Computed values

## α-ZrSi (space group Pnma)
PET-MAD-S 1.6 (machine-learned potential) results
mean atomic volume: 18 Å3/atom
measured: volume 17.41 Å³/atom (diffraction)

## SnCdSe2 (space group P4/mmm), uniaxial strain ε = +1.2% along [001]
DFT-PBE results
mean atomic volume: 26 Å3/atom